* Mn3Fe3Co (space group R3m): PET-OMat-S (machine-learned potential) (remark: not the ground state) volume per atom 10.5 Å³ per atom
* zinc-blende scandium nitride: PET-OMat-S (machine-learned potential) volume per atom 14.7 Å³ per atom [experiment: ScN (Fm-3m): volume = 11.39 Å³/atom (diffraction)]
* ordered Ba1.5Sr0.5MgS2Br2 (space group Amm2): DFT (PBEsol) volume per atom 27.8 Å³ per atom
* ordered K0.5Na0.5NbS3 (space group Cm): DFT (PBEsol) volume per atom 22.0 Å³ per atom
* ordered BaGaAlSe3.5S0.5 (space group Cm): DFT (PBEsol) volume per atom 27.6 Å³ per atom
* ordered Cs0.5K0.5MgSb (space group P4mm): PET-MAD-S 1.6 (machine-learned potential) volume per atom 34.5 Å³ per atom
* TiCuSb (space group I4/mmm): vdW-DF2 volume per atom 19.3 Å³ per atom
* Zr5BN4 (space group I4/m): PET-MAD-S 1.6 (machine-learned potential) volume per atom 12.6 Å³ per atom
* ordered InP0.5As0.5 (space group Pca2_1): PET-OMat-S (machine-learned potential) volume per atom 25.5 Å³ per atom
* PbZnTe2 (space group P3m1): PET-OMAD-S+D3(BJ) (machine-learned potential) volume per atom 31.3 Å³ per atom
* ordered RbBe4As2.5P0.5 (space group P2/m): r2SCAN meta-GGA volume per atom 17.7 Å³ per atom
* BaHfSe3 (space group P-1): HSE06 hybrid DFT volume per atom 29.0 Å³ per atom
* LaYPd2In4 (space group Amm2): r2SCAN meta-GGA volume per atom 22.9 Å³ per atom
* Zr2TiSiO8 (space group Pm): DFT (PBEsol) volume per atom 12.0 Å³ per atom
* Y2ZnAuAl4 (space group Pm): r2SCAN meta-GGA volume per atom 19.2 Å³ per atom
* Fr2VOF5 (space group I4mm): r2SCAN meta-GGA volume per atom 21.5 Å³ per atom
* FrRb2TaTe4 (space group I-42m): DFT (PBEsol) volume per atom 43.7 Å³ per atom
* Y3RuAl3Sn2 (space group P-62m): r2SCAN meta-GGA volume per atom 22.0 Å³ per atom
* GeSe2 (germanium diselenide) (space group P3_121): DFT (PBEsol) volume per atom 26.1 Å³ per atom
* Sc6SiS5 (space group C2/m): PET-OMAD-S (machine-learned potential) volume per atom 17.6 Å³ per atom
* ordered Cd0.5Hg0.5S (space group Pna2_1): DFT (PBEsol) volume per atom 25.0 Å³ per atom
* MoPd2Si3 (space group Pmc2_1): r2SCAN meta-GGA volume per atom 14.6 Å³ per atom
* ZrS2IBr (space group P-1): rev-vdW-DF2 volume per atom 28.4 Å³ per atom
* Ca2Pd2Al4SiGe (space group Amm2): rMS-RPBEl volume per atom 19.1 Å³ per atom
* Ag2AuIn2Sb2 (space group P-1): SevenNet-l3i5 (machine-learned potential) volume per atom 25.2 Å³ per atom
* As2Se3 (space group C2/m): PET-OMat-S+D3(BJ) (machine-learned potential) volume per atom 23.3 Å³ per atom [experiment: volume = 23.13 Å³/atom (diffraction)]
* Rb2InBr5 (space group P4/mmm): PET-MAD-S 1.6 (machine-learned potential) volume per atom 38.7 Å³ per atom
* ordered Mg0.5Hg0.5PbSSe (space group P2/m): DFT (PBEsol) volume per atom 23.7 Å³ per atom
* LuGaC (space group P2_1/m): SG4 volume per atom 14.7 Å³ per atom
* ε-indium monoselenide: r2SCAN+D3(BJ) volume per atom 29.6 Å³ per atom
* Hf2Ta2TeSe (space group Imma): r2SCAN+D3(BJ) volume per atom 21.8 Å³ per atom
* MoRhP (space group Pnma): r2SCAN meta-GGA volume per atom 13.6 Å³ per atom